In the lab, CsPO3 (P21/c) shows a formation enthalpy of -1241 kJ/mol (298.15 K, National Bureau of Standards evaluation).
Task: estimate the DFT (r2SCAN) result for CsPO3 in No. 14.
Answer: energy of formation -2.45 eV/atom

Q: What does r2SCAN+U give for Sr2CrSbO6 in Fm-3m?
A: The energy of formation is -2.61 eV/atom.